Computed values

1. UCdO4 (Cmmm), neutral O interstitial, 24-atom cell: DD-RSH-CAM theoretical max. energy gap near E$_F$ 4.869 eV, theoretical gap between the highest occupied and lowest unoccupied levels 4.869 eV
2. Sr4SbBr5 (C2/m): r²SCAN0 theoretical max. energy gap near E$_F$ 2.994 eV, theoretical gap between the highest occupied and lowest unoccupied levels 2.994 eV
3. SrSnS2 (Cm): DFT-r2SCAN formation energy from the elements -1.46 eV/atom
4. orthorhombic silver gallium disulfide(010) surface (Pna2$_1$), 7.9 Å thick: GAM theoretical electronic band gap 2.11 eV; vs expt.: AgGaS2 (Pna21): band gap = 2.7 eV (nanostructure, 295 K, optical absorption)
5. orthorhombic Ti$_8$Ta$_8$C$_{15}$N (Fmm2): r²SCAN+SOC density of electronic states g(E) within roughly 0.4 eV on either side of the Fermi level 0.270 states/eV per atom
6. orthorhombic Pd$_5$In$_2$Ge (Pbam), point defect Zn$_{In}$, 1/8 substitution: N12 density of electronic states g(E) within roughly 0.4 eV on either side of the Fermi level 0.375 states/eV per atom
7. tetragonal Ag$_2$InBS$_4$ (I-4): DFT-HSE06 volume 20.3 Å^3/atom
8. orthorhombic Ti$_2$N$_2$S(010) surface (Cmc2$_1$), 5.9 Å thick: optPBE-vdW E$_{vac}$ − E$_{VBM}$ 5.59 eV
9. tetragonal LaIrPdAs$_2$ (P4/nmm), point defect Zr$_{La}$, 1/8 substitution: DFT-HSE06 substitution energy 2.39 eV
10. CsKSe (P4/nmm): PBE0 theoretical electronic band gap 3.58 eV
11. orthorhombic NbPtAu(001) surface (Cmcm), 9.2 Å thick: DFT-r2SCAN mean nearest-neighbour distance 2.759 angstrom, distance between the top and bottom atomic planes of the slab 7.552 angstrom, smallest interatomic separation 2.723 angstrom
12. tetragonal Ti$_5$In$_2$Sn (I4/mmm): SevenNet-0 (machine-learned potential) volume 18.7 Å^3/atom